Calculated properties

HSEsol predicts that the (112̄0) face of HgCdSSe (space group #160) (t_film = 8.4 Å) has a calculated energy gap of 1.89 eV.

DFT-LDA predicts that an ultrathin sheet of Sb₄Se₃Te₃ (space group #31) (2L) has a calculated energy gap of 0.32 eV. As measured, bulk Sb2Se1.5Te1.5 (alloy) has an optical gap of 0.09 eV (optical properties).

GGA-PBEsol gives BiSbP₂O₈ (space group #6) a calculated energy gap of 3.68 eV.

LDA (VWN) predicts that an ultrathin sheet of 3R-molybdenum(IV) sulfide (5L) has a calculated energy gap of 0.71 eV.

DFT-LDA predicts that the (110) face of chalcopyrite lithium indium telluride (space group #122) (t_film = 9.2 Å) has a calculated energy gap of 1.56 eV. As measured, bulk LiInTe2 (tetragonal, I-42d) has a band gap of 1.5 eV (direct).

GGA-PBE gives V3MoCo4Si4 (space group P-43m) a calculated energy gap of 0.00 eV.

r²SCAN gives Al₄Ga₂InYO₁₂ (space group #146) a calculated energy gap of 3.47 eV.

r²SCAN gives Cd₂H₃F (space group #224) (remark: doubtful) a calculated energy gap of 0.38 eV.

r²SCAN predicts that 3C-silicon carbide has a calculated energy gap of 1.73 eV. In experiments on SiC (F-43m), the band gap is 2.23 eV (3C, 298 K, indirect).

GW (G0W0@PBE) gives wurtzite AlSb (space group P63mc) a calculated energy gap of 1.61 eV. As measured, AlSb (zincblende, F-43m) has a band gap of 1.58 eV (300 K).

DFT-LDA predicts that the (010) surface of InGaAlSb3 (space group Imm2) (6.7 Å film) has a calculated energy gap of 0.00 eV.

GLLB-SC predicts that an ultrathin sheet of alpha-germanium monoselenide (number of layers: 1) has a calculated energy gap of 1.87 eV. Measurements on GeSe (Pnma) find a band gap of 1.26 eV (nanostructure, 4 layers, diffuse reflectance).

GGA-PBEsol predicts that B2 PdMn (remark: not the ground state) has a calculated energy gap of 0.00 eV. In experiments on PdMn (P4/mmm), the band gap is 0 eV (metallic, no gap).

r²SCAN+rVV10 gives Sn₂S₃Se (space group #26) a calculated energy gap of 0.97 eV.

HSE predicts that the (010) face of InScYN₃ (space group #44) (t_film = 7.1 Å) has a calculated energy gap of 2.32 eV.

GGA-PBEsol predicts that the (010) face of Al₂GaInP₄ (space group #8) (t_film = 7.9 Å) has a calculated energy gap of 1.40 eV.

GGA-PBE gives the (110) face of β-cristobalite silicon dioxide (space group #122) (t_film = 7.1 Å) a calculated energy gap of 4.06 eV. When bulk SiO2 (quartz, P3121) is measured, the band gap is 9.0 eV (approximate).

GGA-PBE gives the (110) face of half-Heusler niobium iron antimonide (t_film = 6.3 Å) (remark: doubtful) a calculated energy gap of 0.00 eV. Measurements on bulk NbFeSb (F-43m) find a band gap of 0.51 eV (at an unstated temperature, from high-temperature transport measurements).

HSE predicts that Be₄CdS₃Se₂ (space group #160) has a calculated energy gap of 3.16 eV.

GGA-PBE gives the (112̄0) face of CuRh (space group #187) (t_film = 5.3 Å) a calculated energy gap of 0.00 eV.

GGA-PBEsol gives In4GaP5 (space group Imm2) a calculated energy gap of 0.68 eV. When Ga0.2In0.8P (alloy, F-43m) is measured, the band gap is 1.54 eV (single crystal, 300 K, direct, absorption).

GGA-PBE gives a sheet of SnGeSe3S a calculated energy gap of 0.28 eV.

GGA-PBE predicts that the (112̄0) face of CuPt-ordered GaInSb₂ (t_film = 4.4 Å) has a calculated energy gap of 1.06 eV. When bulk Ga0.5In0.5Sb (alloy, F-43m) is measured, the band gap is 0.34 eV.

HSE06@PBE predicts that an ultrathin sheet of GaInAl₄Te₂Se₄ has a calculated energy gap of 2.43 eV.